compound & symmetry & functional & remark & volume [Å³ per atom] & expt. \\
\hline
β-copper pyrovanadate & C2/c & DFT-HSE06 & not the ground state & 13.6 & volume 13.30 Å³/atom (diffraction) \\